InAlO3 [P63/mmc], biaxial ε∥ = +2%, (10-10) plane by PET-OMAD-S (machine-learned potential) (remark: without LO-TO splitting) → highest Γ-point phonon frequency 705 1/cm
Lu2CoRu5B4 [Cmmm], +2% biaxial strain in the (010) plane by DFT-PBEsol → volume 12.6 Å³ per atom
AuCu3-type ThSn3, biaxial ε∥ = -1%, (001) plane by PET-MAD-S 1.6 (machine-learned potential) → minimum optical phonon frequency ω_min at the Γ point (imaginary modes negative) 60.92 1/cm
ZrReSe4, two-dimensional structure, at the lattice parameters of MoReSe4 by MS2 → electronic density of states near the Fermi level (within about 0.2 eV) 0.586 states/eV per atom
LaBiAl2O6 [Fm-3m] by DFT-PBEsol → volume 10.7 Å³ per atom
YScTa2O8 [P2], uniaxial [010] strain of -1% by DFT-PBE → theoretical smallest valence-to-conduction band gap at the same k-point 4.252 eV
L10 FePt [P4/mmm] by PW91 → electronic density of states near the Fermi level (within about 0.2 eV) 0.613 states/eV per atom, mean magnitude of the group velocity on the Fermi surface 5.302 10⁵ m/s, electron spin polarization in an energy window around EF -29.03 %, largest single-site spin moment (m_max) 2.845 Bohr magnetons; vs observed: ordered moment = 2.8 μB (for Fe, by neutron diffraction, on a bulk sample)
Sn2C3Si3 [Pm] by DFT (LDA) → volume 16.2 Å³ per atom
zinc-blende CdS [F-43m], +1.5% uniaxial strain along [001] by GW (G0W0@PBE) → theoretical smallest valence-to-conduction band gap at the same k-point 1.899 eV; vs observed: unstrained CdS (sphalerite, F-43m): band gap = 2.42 eV (298 K)
WGeSi [I4mm], -0.75% biaxial strain in the (001) plane by DFT-PBEsol → volume 14.0 Å³ per atom
6H-SiC [P63mc], biaxial ε∥ = -1.6%, (0001) plane by Vashishta (force field) → volume 10.1 Å³ per atom; vs observed: unstrained SiC (6-layer polytype, P63mc): volume = 10.36 Å³/atom (diffraction)
TiWAg2S4 [P3m1], pressurized to 1 GPa by MACE-MPA-0 (machine-learned potential) → volume 18.3 Å³ per atom